Within EAM (force field), tetragonal NiCo2Fe2 (I4mm) is found to have an incompressibility of 151 GPa. Within PBEsol, cubic dicobalt phosphide (Co2P) (Fm-3m) is found to have an incompressibility of 251 GPa. Within MACE-MPA-0 (machine-learned potential), cubic perovskite magnesium metastannate is found to have an incompressibility of 164 GPa. Within GFN1-xTB (tight binding), trigonal ScIn5N6 (P31m) (lattice parameters set to In5AlN6 values) is found to have an incompressibility of 51 GPa. Within PBE, trigonal Zn2PbN2 (P-3m1) is found to have an incompressibility of 109 GPa. trigonal Ga5InAs3P3 (P3m1) was studied in PET-OMat-S+D3(BJ) (machine-learned potential), where its incompressibility equals 69 GPa. Within PBEsol, hexagonal cobalt monogermanide (CoGe) (P63/mmc) is found to have an incompressibility of 178 GPa. MgZr2N3Cl (P4/mmm) was studied in r²SCAN, where its incompressibility equals 166 GPa. monoclinic AlGaInN3 (Cc) was studied in PET-OMAD-S (machine-learned potential), where its incompressibility equals 168 GPa. tetragonal ScNaRbCsF6 (P42/mmc) was studied in PET-MAD-S 1.6 (machine-learned potential), where its incompressibility equals 42 GPa. orthorhombic Au2In2SbAs2P (Pmm2) was studied in PET-OMat-S (machine-learned potential), where its incompressibility equals 49 GPa. Within MACE-MPA-0 (machine-learned potential), L10 PdAu is found to have an incompressibility of 140 GPa. Within PET-OMat-S (machine-learned potential), orthorhombic Cr2AgNaF8 (Immm) is found to have an incompressibility of 47 GPa. ZrSiTe (P4/nmm) was studied in LDA, where its incompressibility equals 94 GPa. When it is measured, the bulk modulus is 40.9 GPa (single crystal, high-pressure single-crystal X-ray diffraction). rhombohedral Sc3BiO6 (R3) was studied in SevenNet-0+D3(BJ) (machine-learned potential), where its incompressibility equals 145 GPa. Within PET-OMat-S (machine-learned potential), rhombohedral ordered PbTe0.5S0.5 (R-3m) is found to have an incompressibility of 40 GPa.